{"formula": "HfPtS2Se2", "sg": "P2/m", "xc": "LDA+SOC", "volume per atom [Å³/atom]": 20.8}
{"formula": "C1 Si3", "sg": "P3m1", "xc": "GFN1-xTB (tight binding)", "volume per atom [Å³/atom]": 16.4}
{"formula": "Al1 Bi1 O3", "sg": "I4/mcm", "xc": "PBEsol", "volume per atom [Å³/atom]": 10.6}
{"formula": "Rb2AgInCl6 double perovskite", "case": "biaxially strained by -0.5% in the (001) plane", "xc": "PET-OMat-S+D3(BJ) (machine-learned potential)", "volume per atom [Å³/atom]": 28.0}
{"formula": "Cd2Si2P3I3", "sg": "Cm", "case": "at 4 GPa", "xc": "rev-vdW-DF2", "volume per atom [Å³/atom]": 22.3}
{"formula": "rock-salt YbSe", "sg": "Fm-3m", "case": "+1% biaxial strain in the (001) plane", "xc": "PET-OMat-S+D3(BJ) (machine-learned potential)", "volume per atom [Å³/atom]": 22.1, "measured": "unstrained YbSe (Fm-3m): volume 26.09 Å³/atom (diffraction)"}
{"formula": "Ag2TaNbO6", "sg": "C2", "xc": "PBEsol", "volume per atom [Å³/atom]": 16.0}
{"formula": "Ge7 Si5", "sg": "P3m1", "case": "biaxially strained by +3% in the (10-10) plane", "xc": "PBEsol", "volume per atom [Å³/atom]": 22.7}
{"formula": "As2 B1 In1", "sg": "P-4m2", "case": "biaxially strained by +1.5% in the (001) plane", "xc": "PBEsol+D3(BJ)", "volume per atom [Å³/atom]": 19.8}
{"formula": "simple cubic Sn", "xc": "PBE", "volume per atom [Å³/atom]": 29.4, "measured": "Sn (I41/amd): volume 27.06 Å³/atom (298 K, diffraction)"}
{"formula": "Al1 Cu1 Mo2 Se8", "sg": "P2", "xc": "PBEsol", "volume per atom [Å³/atom]": 19.7}
{"formula": "C2 Mo3 N1 Ta3", "sg": "P3", "xc": "r2SCAN", "volume per atom [Å³/atom]": 13.0}
{"formula": "MoSSe", "sg": "P-3m1", "xc": "PBE+D3(BJ)", "volume per atom [Å³/atom]": 18.4}
{"formula": "Cr1 Ge3 La1", "sg": "P6_3/mmc", "xc": "PBEsol", "volume per atom [Å³/atom]": 18.4, "measured": "volume 19.20 Å³/atom (295 K, diffraction)"}
{"formula": "N4 Nb3 Ru1", "sg": "P3m1", "case": "biaxially strained by -0.75% in the (0001) plane", "xc": "PBEsol", "volume per atom [Å³/atom]": 10.4}
{"formula": "Mo2 Se8 Ta1 W1", "sg": "Cm", "xc": "LDA", "volume per atom [Å³/atom]": 19.9}
{"formula": "Ni3NCl3", "sg": "Pm-3m", "xc": "PW91+U", "volume per atom [Å³/atom]": 13.4}
{"formula": "SrMgCuBi2", "sg": "P3m1", "xc": "RPBE", "volume per atom [Å³/atom]": 31.4}
{"formula": "C1 Mo1 N1 Nb1", "sg": "R3m", "case": "biaxially strained by -3% in the (0001) plane", "xc": "PBE", "volume per atom [Å³/atom]": 10.5}
{"formula": "B2 ScAl", "sg": "Pm-3m", "case": "biaxially strained by -1.2% in the (001) plane", "xc": "PBEsol", "volume per atom [Å³/atom]": 18.6}
{"formula": "Hf2 Rh1", "sg": "I4/mcm", "xc": "PET-OMAD-S (machine-learned potential)", "volume per atom [Å³/atom]": 18.8}
{"formula": "Zn2SnGeO6", "sg": "R3", "xc": "PBE", "volume per atom [Å³/atom]": 11.2}
{"formula": "Fe2Co3Ni3", "sg": "Fmmm", "case": "-4.5% uniaxial strain along [010]", "xc": "PBEsol", "volume per atom [Å³/atom]": 10.5}
{"formula": "RbOH", "sg": "Cmcm", "xc": "r2SCAN", "volume per atom [Å³/atom]": 16.9}